Simulation summary

| Compound | Symmetry | Case | Method | Remark | top zone-centre optical mode [cm⁻¹] | observed |
|---|---|---|---|---|---|---|
| TaNbC2 | I41/amd | - | PET-OMat-S (machine-learned potential) | without LO-TO splitting | 595 | - |
| 2H-stannic sulfide | P-3m1 | applied [0001]–[11-20] shear of +1.5% | r²SCAN+D3(BJ) | without LO-TO splitting | 345 | unstrained SnS2 (P-3m1): highest zone-centre phonon = 339 cm⁻¹ (single crystal, room-temperature far-infrared reflectivity) |
| CaGa2SiN4 | I-42m | at 6 GPa | DFT (PBEsol) | without LO-TO splitting | 865 | - |
| RbLiSnCl6 | P312 | ε_biax = -0.8% in the (0001) plane | r2SCAN meta-GGA | without LO-TO splitting | 324 | - |
| GeIBr2 | C2/m | pressure: 4 GPa | r²SCAN+D3(BJ) | without LO-TO splitting | 334 | - |
| A15 Ti3Pt | - | applied [001]–[110] shear of +3% | HSE06 hybrid DFT | without LO-TO splitting | 310 | - |
| Li2BaCaP2 | P-3m1 | - | DFT (PBEsol) | without LO-TO splitting | 419 | - |
| Ge2Sb2S2Te3 | R3m | - | rVV10 | without LO-TO splitting | 223 | - |